Ag2ReBr6 (space group R-3, #148) was studied in r2SCAN+rVV10, where its volume equals 26.8 Å^3/atom.

Sc2TiNbN4 (space group P2/m) was studied in r2SCAN, where its volume equals 10.6 Å^3/atom.

Ru2MnSi (space group P4/mmm, #123) was studied in r2SCAN, where its volume equals 12.7 Å^3/atom.

Within r2SCAN, SrLaRh2In4 (space group Amm2, #38) is found to have a volume of 23.5 Å^3/atom.

Rb3Cd2MnBr9 (space group P-3m1, #164) was studied in r2SCAN+U+rVV10, where its volume equals 31.8 Å^3/atom.

Within r2SCAN+rVV10, CsGaUS4 (space group P21/m, #11) is found to have a volume of 26.9 Å^3/atom.

Within r2SCAN+U, Ni3Cr(PO4)4 (space group Pm, #6) is found to have a volume of 10.7 Å^3/atom.

Ba2GaAl4Si3 (space group P-4m2, #115) was studied in r2SCAN, where its volume equals 22.1 Å^3/atom.

Within r2SCAN, Ba2Ga2Ge (space group C2/m) is found to have a volume of 31.0 Å^3/atom.

Within r2SCAN+rVV10, ordered In0.5Ga0.25Al0.25S (space group I-4, #82) is found to have a volume of 24.1 Å^3/atom.

K2Sm2NpSe6 (space group C2/m, #12) was studied in r2SCAN+rVV10, where its volume equals 31.9 Å^3/atom.

Within r2SCAN+U, BaFe3(CO3)4 (space group R3, #146) is found to have a volume of 11.3 Å^3/atom.

Within r2SCAN+rVV10, Rb3CePa2Te6 (space group C2/m, #12) is found to have a volume of 38.4 Å^3/atom.

BiGaV2O8 (space group P-3m1, #164) was studied in r2SCAN, where its volume equals 13.8 Å^3/atom.

Y3Zn9Al2 (space group Immm) was studied in r2SCAN, where its volume equals 17.7 Å^3/atom.

Within r2SCAN+U+rVV10, LiIn2CrBr6 (space group P21/c, #14) is found to have a volume of 27.2 Å^3/atom.

Mo3Fe (space group Cmmm, #65) was studied in r2SCAN, where its volume equals 14.8 Å^3/atom.

Within r2SCAN, ordered Ba0.0625Sr0.0625Ca0.875 (space group Amm2, #38) is found to have a volume of 45.3 Å^3/atom.

Li4FeGeO6 (space group C2, #5) was studied in r2SCAN+U, where its volume equals 8.5 Å^3/atom.

Tl3Hg2USe6 (space group C2/m, #12) was studied in r2SCAN+rVV10, where its volume equals 28.6 Å^3/atom.

NaTl2GaBr4 (space group P2/m, #10) was studied in r2SCAN+rVV10, where its volume equals 31.7 Å^3/atom.

K7CaLu2B15O30 (space group R32, #155) was studied in r2SCAN, where its volume equals 13.5 Å^3/atom. In the lab, it shows a volume of 13.51 Å³/atom (296 K, diffraction).

ScZrAl2 (space group P4/mmm, #123) was studied in r2SCAN, where its volume equals 19.3 Å^3/atom.

Within r2SCAN, YPdAsO (space group P4/nmm, #129) is found to have a volume of 16.8 Å^3/atom.